DFT results

r2SCAN run on zinc-blende Si0.5Ge0.5, +3.6% [001] uniaxial strain, lateral dimensions fixed (remark: without LO-TO splitting) finished: top zone-centre optical mode = 401 cm-1 [experimental value: Si0.5Ge0.5 (diamond-type random alloy, Fd-3m): highest zone-centre phonon = 490 cm⁻¹ (film, 300 K, Raman scattering)]
r2SCAN run on orthorhombic CGeSi5Sn [Pmm2, #25], +4.5% [001]/[010] shear strain finished: average nearest-neighbour interatomic distance = 2.196 Å, d_min(Ge–first shell) = 2.181 Å, longest center-to-vertex distance in the Ge coordination polyhedron = 2.401 Å
rVV10 run on Zr3S3SeTe2 [Cm], +3% biaxial strain in the (001) plane, other dimensions held (remark: without LO-TO splitting) finished: top zone-centre optical mode = 302 cm-1
WC run on tetragonal Co2GaSc3 [P4/mmm, #123], ε_[001] = -2.4%, uniaxial finished: DOS near E_F (about ±0.2 eV) = 0.496 states/eV per atom, spin polarization near the Fermi level = 28.59 %, maximum spin magnetic moment on a single atom = 0.664 μB
OFR2 run on trigonal AuInPd4 [P3m1, #156], keeping the AuAg4In lattice finished: theoretical electronic band gap = 0.0 eV
vdW-DF2 run on monoclinic GeMgO8Sb2 [C2/m, #12] finished: atomic volume = 13 Å³/atom
r2SCAN run on monoclinic Ge3Si2Sn [Cm, #8] finished: atomic volume = 24 Å³/atom
LDA run on hexagonal La2P2PdPt [P-6m2, #187] finished: ΔE_f = -1.4 eV atom⁻¹
r2SCAN run on Ba2MgCrO6 [Fm-3m] finished: bulk modulus B = 137 GPa
r2SCAN run on hexagonal CsLaO2 [P6_3/mmc, #194] finished: softest optical mode frequency at q = 0 (negative if unstable) = 38.77 cm-1
HSE06 run on tetragonal As4BeCdSi2 [I-4, #82], ε_[001] = -0.75%, uniaxial finished: theoretical electronic band gap = 1.8 eV
r²SCAN+rVV10 run on monoclinic S5SeW2Zr [Cm, #8] finished: a-axis lattice constant = 13.52 Å, b lattice parameter = 3.338 Å, unit cell dimension c = 8.615 Å, density = 6.355 g/cm3, average nearest-neighbour interatomic distance = 2.456 Å, lattice angle β of the conventional cell = 110.2 degrees